How well do first-principles methods describe DyBi2O4I (P4/mmm)?

Lattice constant a. Calculations give 3.951 Å with PBE. In the lab it is 3.906 Å (diffraction).

Volume. Calculations give 18.96 Å³/atom with PBE, 18.5 Å³/atom with r2SCAN and 18.96 Å³/atom with SevenNet-l3i5 (machine-learned potential). Measurements give 18.23 Å³/atom (diffraction).

Lattice constant c. Calculations give 9.757 Å with PBE. Experiment gives 9.562 Å (diffraction).